{"formula": "Cd2SbPS6", "case": "sheet", "xc": "DFT (PBEsol)", "lattice constant a [angstrom]": 6.316, "thickness d from the bottommost to the topmost atom [angstrom]": 3.500}
{"formula": "tetragonal Al2AsP", "sg": "P-4m2, tetragonal", "xc": "DFT (PBEsol)", "lattice constant a [angstrom]": 3.941, "lattice parameter c [angstrom]": 5.576}
{"formula": "tetragonal SrBaRhO4", "sg": "I4mm, tetragonal", "xc": "DFT (PBEsol)", "lattice constant a [angstrom]": 3.926, "lattice parameter c [angstrom]": 12.92, "D_calc [g/cc]": 6.535, "average nearest-neighbor distance [angstrom]": 2.155, "mean Rh–neighbor distance (6 nearest neighbors) [angstrom]": 1.992}
{"formula": "MnCoPd3Pt3", "sg": "P-4m2", "case": "Cu substituting for Pd (next to 4 Co, 4 Pd and 4 Pt), 8.33% Cu", "xc": "DFT (PBEsol)", "lattice constant a [angstrom]": 3.837, "lattice parameter c [angstrom]": 7.630, "average of the 12 shortest interatomic distances from the doping site [angstrom]": 2.668, "change in average atomic volume [%]": -0.656}
{"formula": "cubic Ta3TiC4", "sg": "Pm-3m, cubic", "case": "Mn atom occupying a Ti lattice site, 1 in every 4 substituted", "xc": "DFT (PBE)", "lattice constant a [angstrom]": 4.442, "average of the 6 shortest interatomic distances from the doping site [angstrom]": 2.192, "change in average atomic volume [%]": -0.387}
{"formula": "cubic PbBi", "sg": "Fm-3m, cubic", "xc": "DFT (PBEsol)", "lattice constant a [angstrom]": 6.409, "D_calc [g/cc]": 10.50, "average nearest-neighbor distance [angstrom]": 3.205, "min. internuclear distance [angstrom]": 3.205}
{"formula": "trigonal Al2NP", "sg": "P3m1, trigonal", "xc": "DFT (PBEsol)", "lattice constant a [angstrom]": 3.460, "lattice parameter c [angstrom]": 5.767}
{"formula": "HfZr2TiN4", "sg": "R3m", "xc": "DFT (PBE)", "lattice constant a [angstrom]": 3.189, "lattice parameter c [angstrom]": 31.11}
{"formula": "Ge-I", "experimental value": "a = 5.658 Å (diamond, table headed low temperature), density 5.3 g/cm³ (diamond, 300 K)", "xc": "DFT (PBEsol)", "lattice constant a [angstrom]": 5.672, "D_calc [g/cc]": 5.287, "average nearest-neighbor distance [angstrom]": 2.456, "mean Ge–neighbor distance (4 nearest neighbors) [angstrom]": 2.456}
{"formula": "MnVO4", "sg": "Cmmm", "case": "Ti substituting for V, 25% Ti", "xc": "DFT (PBEsol)", "lattice constant a [angstrom]": 6.305, "unit-cell parameter b [angstrom]": 6.345, "lattice parameter c [angstrom]": 2.830, "average of the 6 shortest interatomic distances from the doping site [angstrom]": 1.938, "change in average atomic volume [%]": 1.206}
{"formula": "trigonal MgGeNSb", "sg": "P3m1, trigonal", "xc": "DFT (PBEsol)", "lattice constant a [angstrom]": 3.789, "lattice parameter c [angstrom]": 6.586}
{"formula": "Co5Pd", "sg": "R32", "case": "Ru substituting for Co (next to 9 Co and 3 Pd), 1 in 20", "xc": "DFT (PBEsol)", "lattice constant a [angstrom]": 4.390, "lattice parameter c [angstrom]": 12.19, "average of the 12 shortest interatomic distances from the doping site [angstrom]": 2.543, "change in average atomic volume [%]": 1.383}
{"formula": "orthorhombic Sc3InN4", "sg": "Cmmm, orthorhombic", "xc": "DFT-LDA", "lattice constant a [angstrom]": 6.287, "unit-cell parameter b [angstrom]": 8.987, "lattice parameter c [angstrom]": 3.171}
{"formula": "Si2CGe", "sg": "P3m1", "case": "Bi substituting for Ge, 1 in 9", "xc": "r2SCAN meta-GGA", "lattice constant a [angstrom]": 3.478, "lattice parameter c [angstrom]": 5.942, "average of the 4 shortest interatomic distances from the doping site [angstrom]": 2.534, "change in average atomic volume [%]": 2.418}
{"formula": "monoclinic NiWO4", "sg": "P2/c, monoclinic", "experimental value": "a = 4.599, b = 5.664, c = 4.91 Å (powder X-ray diffraction, on the paper's own axes)", "xc": "DFT (PBE)", "lattice constant a [angstrom]": 4.610, "unit-cell parameter b [angstrom]": 5.708, "lattice parameter c [angstrom]": 4.951, "D_calc [g/cc]": 7.812, "average nearest-neighbor distance [angstrom]": 1.891, "cell angle beta (conventional cell) [deg]": 90.08}
{"formula": "hexagonal CdZn2Te3", "sg": "P63mc, hexagonal", "case": "Cu atom occupying a Zn lattice site (site 1 of 2), 1 in every 12 substituted", "xc": "r2SCAN meta-GGA", "lattice constant a [angstrom]": 4.386, "lattice parameter c [angstrom]": 21.93, "average of the 4 shortest interatomic distances from the doping site [angstrom]": 2.604, "change in average atomic volume [%]": -0.932}
{"formula": "trigonal MgCd", "sg": "P3m1, trigonal", "case": "In atom occupying a Cd lattice site (site 2 of 3), 16.7% In doping, +1.5% biaxial strain in the (0001) plane", "xc": "DFT (PBE)", "lattice constant a [angstrom]": 3.273, "lattice parameter c [angstrom]": 14.97, "average of the 12 shortest interatomic distances from the doping site [angstrom]": 3.257, "change in average atomic volume [%]": 2.619}
{"formula": "InGaAl4N6", "sg": "P3m1", "xc": "DFT (PBEsol)", "lattice constant a [angstrom]": 3.186, "lattice parameter c [angstrom]": 15.56}
{"formula": "Pb2SSe", "sg": "R-3m", "xc": "DFT (PBEsol)", "lattice constant a [angstrom]": 4.241, "lattice parameter c [angstrom]": 20.77}
{"formula": "SnSb2S2Te2", "sg": "R-3m", "xc": "r2SCAN meta-GGA", "lattice constant a [angstrom]": 4.161, "lattice parameter c [angstrom]": 38.03}
{"formula": "rhombohedral Cd2TeSe", "sg": "R3m, rhombohedral", "xc": "DFT (PBEsol)", "lattice constant a [angstrom]": 4.450, "lattice parameter c [angstrom]": 21.80, "D_calc [g/cc]": 5.747, "average nearest-neighbor distance [angstrom]": 2.681, "mean Te–neighbor distance (4 nearest neighbors) [angstrom]": 2.783}
{"formula": "hexagonal WTaS2Se2", "sg": "P-6m2, hexagonal", "xc": "PBE+D3(BJ)", "lattice constant a [angstrom]": 3.283, "lattice parameter c [angstrom]": 12.41}
{"formula": "Li2CdPb", "sg": "Fm-3m", "case": "Au substituting for Cd, 1 in 8", "xc": "DFT (PBEsol)", "lattice constant a [angstrom]": 6.695, "average of the 8 shortest interatomic distances from the doping site [angstrom]": 2.795, "change in average atomic volume [%]": -1.298}
{"formula": "cubic SrF2", "case": "In atom occupying a Sr lattice site, 1 in every 8 substituted", "xc": "r2SCAN meta-GGA", "lattice constant a [angstrom]": 5.776, "average of the 8 shortest interatomic distances from the doping site [angstrom]": 2.467, "change in average atomic volume [%]": -1.059}
{"formula": "In4Te2SeS", "sg": "Cm", "xc": "PBE+D3(BJ)", "lattice constant a [angstrom]": 16.92, "unit-cell parameter b [angstrom]": 4.132, "lattice parameter c [angstrom]": 7.152, "D_calc [g/cc]": 5.538, "average nearest-neighbor distance [angstrom]": 2.704, "cell angle beta (conventional cell) [deg]": 98.02}
{"formula": "orthorhombic KAlSb4", "sg": "Pnma, orthorhombic", "case": "Te atom occupying a Sb lattice site (site 3 of 4), with 3.12% tellurium", "xc": "DFT (PBEsol)", "lattice constant a [angstrom]": 10.07, "unit-cell parameter b [angstrom]": 4.331, "lattice parameter c [angstrom]": 17.82, "average of the 3 shortest interatomic distances from the doping site [angstrom]": 2.860, "change in average atomic volume [%]": 0.139}
{"formula": "BaTiO3", "sg": "Amm2", "case": "under +1% of biaxial strain in the (001) plane", "experimental value": "BaTiO3 (Amm2): a = 3.99, b = 5.669, c = 5.682 Å (diffraction, on the paper's own axes)", "xc": "DFT-LDA", "lattice constant a [angstrom]": 3.974, "unit-cell parameter b [angstrom]": 5.661, "lattice parameter c [angstrom]": 5.600}
{"formula": "C15 HfNi2", "experimental value": "a = 6.906 Å (diffraction)", "xc": "DFT (PBEsol)", "lattice constant a [angstrom]": 6.834}
{"formula": "MnCoF4", "sg": "Cmm2", "case": "O substituting for F (next to 2 Co and 1 Mn), 1 in 16", "xc": "DFT (PBE)", "lattice constant a [angstrom]": 6.838, "unit-cell parameter b [angstrom]": 6.714, "lattice parameter c [angstrom]": 3.248, "average of the 3 shortest interatomic distances from the doping site [angstrom]": 1.907, "change in average atomic volume [%]": -2.515}
{"formula": "rhombohedral Li2TaNbO6", "sg": "R3, rhombohedral", "case": "W atom occupying a Ta lattice site, 1 in every 4 substituted", "xc": "DFT (PBEsol)", "lattice constant a [angstrom]": 5.142, "lattice parameter c [angstrom]": 13.76, "average of the 6 shortest interatomic distances from the doping site [angstrom]": 1.941, "change in average atomic volume [%]": -0.123}
{"formula": "monoclinic SnSi2Ge3", "sg": "Cm, monoclinic", "case": "P atom occupying a Ge lattice site (site 6 of 6), with 16.7% phosphorus", "xc": "DFT (PBEsol)", "lattice constant a [angstrom]": 17.28, "unit-cell parameter b [angstrom]": 4.112, "lattice parameter c [angstrom]": 8.032, "average of the 4 shortest interatomic distances from the doping site [angstrom]": 2.419, "change in average atomic volume [%]": -1.454}
{"formula": "cubic NiTi2", "sg": "Fm-3m, cubic", "xc": "DFT (PBEsol)", "lattice constant a [angstrom]": 5.765}